First-principles data

r2SCAN run on Cr₅Pb in Cmmm, using the V₅Pb cell parameters (remark: doubtful) finished: near-Fermi-level density of states (DOS, window half-width ≈ 0.2 eV) = 0.532 states/eV per atom, spin polarisation of the electronic states near the Fermi level = 8.03 %, maximum atom-resolved spin moment = 3.120 μB
TPSS run on RbNaCdTe2 in I-4m2 finished: hole eff. mass (directional harmonic avg.) = 0.430 m_0
PBEsol run on barium fluorogermanate (BaGeF₆) in R3̄m finished: Voigt–Reuss–Hill shear modulus = 26.02 GPa, Hill-averaged Young's modulus = 67.97 GPa, elastic constant C11 = 95.81 GPa, elastic constant C12 = 42.78 GPa, elastic constant C13 = 31.00 GPa
HSE06 run on r-boron nitride, uniaxial [112̄0] strain of -3% finished: calculated VBM–CBM gap = 5.3 eV; vs experimental value: unstrained BN (3-layer polytype, R3m): optical gap = 5.95 eV (8 K, micro-photoluminescence)
PBEsol run on YGaO₂S in P4mm finished: E_form = -2.4 eV atom⁻¹
r²SCAN+rVV10 run on CdZn₃S₂Se₂ in R3m finished: hole eff. mass (directional harmonic avg.) = 0.420 m_0
r2SCAN run on SrAu₃Ga₂ in P6/mmm finished: mean atomic volume = 21 Å³ per atom
TM run on L12 MnNi3 in Pm-3m, +2% uniaxial strain along [001] finished: near-Fermi-level density of states (DOS, window half-width ≈ 0.2 eV) = 0.750 states/eV per atom, mean Fermi velocity ⟨vF⟩ = 3.264 10⁵ m/s, spin polarisation of the electronic states near the Fermi level = 8.07 %, maximum atom-resolved spin moment = 3.311 μB, E(ε) − E(0) = 2.453 meV atom⁻¹, tension-positive uniaxial stress = 3.804 GPa; vs experimental value: unstrained MnNi3 (Pm-3m): ordered moment = 3.2 μB (for Mn, ordered alloy)